| compound | space group | case | experiment | method | remark | result |
|---|---|---|---|---|---|---|
| Mg5Pt6Ni | Immm, no. 71 | neutral nickel-on-magnesium antisite (site 1 of 3), supercell of 36 atoms | - | r2SCAN+rVV10 | doubtful: the cells may be in different spin or electronic states, so their differences needn't come from the stated change | DOS near EF (about ±0.4 eV) 0.438 states/eV per atom |
| BaSr2CrF8 | P-1 | - | - | MS1 | doubtful | effective mass of electrons 1.37 m0 |
| MgScPt | Pnma, no. 62 | - | - | LAK | - | DOS near EF (about ±0.4 eV) 0.559 states/eV per atom |
| MnCo5Ga6(001) | Immm, no. 71 | 18.0-Å-thick slab | - | GGA-PBEsol | - | DOS near EF (about ±0.2 eV) 0.592 states/eV per atom; spin polarization near the Fermi level -22.38 %; largest local spin magnetic moment μ_spin 2.865 μB |
| ReB2-type WB2 | P63/mmc | S substituting for B, 1 in 16 | - | AM05 | - | DOS near EF (about ±0.4 eV) 0.241 states/eV per atom |
| baryte (BaSO4) | - | (001) facet, 3.6-Å-thick slab | - | HSE12 | doubtful: it includes the strain energy of another functional's geometry | surface energy σ 0.37 J m⁻² |
| TaPt(101) | P4/mmm, no. 123 | 9.2-Å-thick slab | - | GGA-PBEsol | - | vacuum work function 4.93 eV |
| RbHgF2Br(010) | P2_1/m, no. 11 | 9.7-Å-thick slab | - | LDA | - | ionisation energy 6.49 eV |
| La2Au4Ag3 | - | (001) film, about 7 Å thick (on the ordered crystal's own axes) | - | GGA-PBEsol | - | lattice constant a 5.472 Å; unit cell dimension b 9.415 Å; mean nearest-neighbour distance 2.881 Å; vertical distance between the top and bottom atoms 4.804 Å |
| Ru3PtGa4(10-10) | R-3m, no. 166 | 6.1-Å-thick slab | - | GAM | doubtful: it includes the strain energy of another functional's geometry | surface energy σ 2.25 J m⁻² |
| PbSnO3 | R-3, no. 148 | - | - | r2SCAN+rVV10 | - | E_f -1.67 eV atom⁻¹ |
| AgCu2TiS4 | I-42m, no. 121 | selenium substituting for sulfur, 1 of 16 replaced | - | r²SCAN | - | DOS near EF (about ±0.4 eV) 0.648 states/eV per atom |
| Ni7SiAl8 | Fd-3m, no. 227 | two widely spaced dopants | - | r²SCAN | - | DOS near EF (about ±0.4 eV) 0.322 states/eV per atom; pairwise interaction energy ΔE_int (positive = repulsive) 0.421 eV |
| Fe5Co2Ni | Pm, no. 6 | neutral nickel-on-iron antisite (next to 1 Co, 5 Fe and 2 Ni), supercell of 32 atoms | - | r²SCAN | - | DOS near EF (about ±0.4 eV) 0.636 states/eV per atom; spin polarization near the Fermi level -58.03 %; total spin moment ms of the cell 71.54 μB; largest local spin magnetic moment μ_spin 2.988 μB |
| ScGe2TaO8 | I-4, no. 82 | molybdenum substituting for tantalum, 1 of 4 replaced | - | r²SCAN | - | substitutional energy 4.42 eV |
| BaMgAu2Zn | - | (100) film, about 9 Å thick, with Pd for the outermost Au | - | WC | - | vacuum work function 2.66 eV |
| Sc2TiO5(001) | Cmcm, no. 63 | 5.0-Å-thick slab | - | GGA-PBEsol | - | electron affinity (EA) 1.82 eV |
| Ca4MgAg3 | P4/mmm, no. 123 | neutral calcium vacancy, 32-atom supercell, referenced to the pure elements | - | r2SCAN+SOC | doubtful: it includes the strain energy of another functional's geometry | formation enthalpy 0.45 eV |
| Sr5Mg(10-10) | R32, no. 155 | 6.0-Å-thick slab | - | GGA-PBEsol | - | surface energy σ 0.38 J m⁻² |
| Fe5Co6In | C2/m, no. 12 | - | - | GGA-PBEsol | - | DOS near EF (about ±0.4 eV) 0.816 states/eV per atom; spin polarization near the Fermi level -57.95 %; largest local spin magnetic moment μ_spin 2.810 μB |
| Ti2PdS6 | P-1 | sheet, 3 layers | - | HSE06+D3 | - | calculated energy gap 1.06 eV |
| KTcCl3 | Cc, no. 9 | - | - | LDA | - | calculated widest band gap in the vicinity of the Fermi level 1.637 eV; calculated energy separation between the highest filled and lowest empty states 1.637 eV |
| FeCo2Pt | P4/mmm, no. 123 | nickel substituting for cobalt, 1 of 16 replaced | - | GGA-PBEsol | - | DOS near EF (about ±0.4 eV) 1.051 states/eV per atom; spin polarization near the Fermi level -36.07 %; total spin moment ms of the cell 49.67 μB; largest local spin magnetic moment μ_spin 2.787 μB |
| ScBiSe3 | R3m, no. 160 | titanium substituting for scandium, 25% Ti substitution | - | HSE06+D3(BJ) | doubtful: the run may have ended in a false, metastable or unconverged electronic or spin state | calculated widest band gap in the vicinity of the Fermi level 0.645 eV; calculated energy separation between the highest filled and lowest empty states 0.000 eV |
| CaCu2Al | P6_3/mmc, no. 194 | neutral copper vacancy, supercell of 32 atoms | - | LDA | - | DOS near EF (about ±0.4 eV) 0.475 states/eV per atom |
| Ti2NbCN2(110) | I4mm, no. 107 | 6.4-Å-thick slab | - | r2SCAN+SOC | - | vacuum work function 2.98 eV |
| CoCu6Al(11-20) | R-3m, no. 166 | 8.0-Å-thick slab | - | HSE06 | - | DOS near EF (about ±0.2 eV) 0.259 states/eV per atom; spin polarization near the Fermi level -5.03 %; largest local spin magnetic moment μ_spin 1.980 μB |
| CdCl2-type CoCl2 | R-3m | sheet, 2 layers | CoCl2 (R-3m): band gap 3.9 eV (film, 1 layer, scanning tunnelling spectroscopy at low temperature) | GW (G0W0@r2SCAN) | - | calculated energy gap 4.51 eV |
| TiNbGe | P4/nmm, no. 129 | manganese substituting for titanium, 1 of 8 replaced | - | PET-OMat-S (machine-learned potential) | - | substitutional energy 0.24 eV |
| Ba2PtSi | R3m, no. 160 | neutral silicon vacancy, 28-atom supercell, referenced to the pure elements | - | PET-MAD-S 1.6 (machine-learned potential) | - | formation enthalpy 1.13 eV |
| VSnS4 | P2/c | sheet, 2 layers | - | LDA | doubtful: differences from other cells or methods may come from unequal k-meshes, smearings or other settings | spin polarization near the Fermi level 57.60 % |
| Ni6CuAgAl4 | I4/mmm, no. 139 | - | - | GGA-PBEsol | - | polycrystalline longitudinal sound velocity 5.734 km/s; aggregate shear-wave velocity VS 2.652 km/s; Debye temperature from elastic constants 390.1 K |